| crystal | space group | system | measured | theory | remark | result |
|---|---|---|---|---|---|---|
| LiCo2AlO4 | C2/m | - | - | MACE-MPA-0 (machine-learned potential) | - | isotropic shear modulus μ (Hill approximation) 62.11 GPa; Young's modulus E in the Hill approximation 164.3 GPa; Poisson's ratio (Voigt–Reuss–Hill average) 0.323; longitudinal sound velocity v_l (polycrystalline) 6.897 km s⁻¹; shear sound speed (polycrystalline) 3.530 km s⁻¹; elastic Debye temperature θ_D 566.3 K |
| SnCdSeTe | P4mm | - | - | LDA | - | isotropic shear modulus μ (Hill approximation) 18.44 GPa; Young's modulus E in the Hill approximation 49.35 GPa; Poisson's ratio (Voigt–Reuss–Hill average) 0.338; longitudinal sound velocity v_l (polycrystalline) 3.305 km s⁻¹; shear sound speed (polycrystalline) 1.635 km s⁻¹; elastic Debye temperature θ_D 183.7 K |
| α-GeTe | R3m | - | shear modulus = 23.4 GPa (ultrasonic pulse-echo time of flight), Young's modulus = 50.9 GPa (resonant ultrasound spectroscopy at room temperature) | PET-MAD-S 1.6 (machine-learned potential) | - | isotropic shear modulus μ (Hill approximation) 24.31 GPa; Young's modulus E in the Hill approximation 57.83 GPa; c11 83.33 GPa; c12 14.94 GPa; c13 19.31 GPa; c33 31.73 GPa |
| BaSrTi2O6 | Amm2 | - | - | rigid-ion Morse (force field) | doubtful | isotropic shear modulus μ (Hill approximation) 90.64 GPa; Young's modulus E in the Hill approximation 229.9 GPa; Poisson's ratio (Voigt–Reuss–Hill average) 0.268; longitudinal sound velocity v_l (polycrystalline) 7.176 km s⁻¹; shear sound speed (polycrystalline) 4.038 km s⁻¹; elastic Debye temperature θ_D 577.2 K |
| Mg3Sb2 | P-3m1 | - | shear modulus = 15.7 GPa (resonant ultrasound spectroscopy), Young's modulus = 41 GPa (approximate value) | PBEsol | - | isotropic shear modulus μ (Hill approximation) 19.26 GPa; Young's modulus E in the Hill approximation 50.62 GPa; c11 76.47 GPa; c12 39.53 GPa; c13 23.90 GPa; c33 81.82 GPa |
| SbScSe2Te | R3m | - | - | PET-OMAD-S+D3(BJ) (machine-learned potential) | - | isotropic shear modulus μ (Hill approximation) 32.34 GPa; Young's modulus E in the Hill approximation 80.31 GPa; c11 88.80 GPa; c12 24.84 GPa; c13 37.25 GPa; c33 91.27 GPa |
| Bi2O2Se | I4/mmm | - | Young's modulus = 59.9 GPa | MACE-MPA-0 (machine-learned potential) | - | isotropic shear modulus μ (Hill approximation) 18.12 GPa; Young's modulus E in the Hill approximation 50.89 GPa; c11 149.2 GPa; c12 79.08 GPa; c13 53.98 GPa; c33 129.5 GPa |
| NbSiC2 | Pm | - | - | PET-MAD-S 1.6 (machine-learned potential) | - | isotropic shear modulus μ (Hill approximation) 94.50 GPa; Young's modulus E in the Hill approximation 244.8 GPa; Poisson's ratio (Voigt–Reuss–Hill average) 0.295; longitudinal sound velocity v_l (polycrystalline) 8.143 km s⁻¹; shear sound speed (polycrystalline) 4.388 km s⁻¹; elastic Debye temperature θ_D 632.4 K |
| ordered Cs0.5K0.5F | R-3m | pressure: 2 GPa | - | PET-OMAD-S (machine-learned potential) | - | isotropic shear modulus μ (Hill approximation) 15.66 GPa; Young's modulus E in the Hill approximation 41.16 GPa; c11 56.17 GPa; c12 22.26 GPa; c13 30.89 GPa; c33 51.31 GPa |
| CaMgOS | Cm | - | - | MACE-MPA-0+D3(BJ) (machine-learned potential) | - | isotropic shear modulus μ (Hill approximation) 19.60 GPa; Young's modulus E in the Hill approximation 53.04 GPa; largest normal-mode wavenumber at the simulation cell's Brillouin-zone center 516.4 1/cm; Poisson's ratio (Voigt–Reuss–Hill average) 0.353; longitudinal sound velocity v_l (polycrystalline) 5.814 km s⁻¹; shear sound speed (polycrystalline) 2.774 km s⁻¹ |
| Cd2CrO4 | I4/mmm | - | - | PET-OMat-S (machine-learned potential) | - | isotropic shear modulus μ (Hill approximation) 47.07 GPa; Young's modulus E in the Hill approximation 127.8 GPa; c11 202.2 GPa; c12 149.8 GPa; c13 110.7 GPa; c33 206.7 GPa |
| ordered MgS0.8Se0.2 | I4/mmm | - | - | SevenNet-0 (machine-learned potential) | - | isotropic shear modulus μ (Hill approximation) 34.42 GPa; Young's modulus E in the Hill approximation 88.72 GPa; c11 119.8 GPa; c12 37.35 GPa; c13 52.01 GPa; c33 107.3 GPa |
| ScBi2FeO6 | C2/m | - | - | PET-OMat-S (machine-learned potential) | - | isotropic shear modulus μ (Hill approximation) 59.79 GPa; Young's modulus E in the Hill approximation 151.4 GPa |
| La2CuVS6 | Fm-3m | - | - | SevenNet-0 (machine-learned potential) | - | isotropic shear modulus μ (Hill approximation) 20.10 GPa; Young's modulus E in the Hill approximation 55.93 GPa; c11 117.2 GPa; c12 69.74 GPa; c44 17.98 GPa; Poisson's ratio (Voigt–Reuss–Hill average) 0.391 |
| CoPtGeSi | Pmn21 | - | - | SevenNet-0 (machine-learned potential) | - | isotropic shear modulus μ (Hill approximation) 33.17 GPa; Young's modulus E in the Hill approximation 92.58 GPa; Poisson's ratio (Voigt–Reuss–Hill average) 0.395; longitudinal sound velocity v_l (polycrystalline) 4.304 km s⁻¹; shear sound speed (polycrystalline) 1.791 km s⁻¹; elastic Debye temperature θ_D 248.9 K |
| Zr2PbSi3 | C2/m | - | - | PET-OMat-S (machine-learned potential) | - | isotropic shear modulus μ (Hill approximation) 58.45 GPa; Young's modulus E in the Hill approximation 147.6 GPa |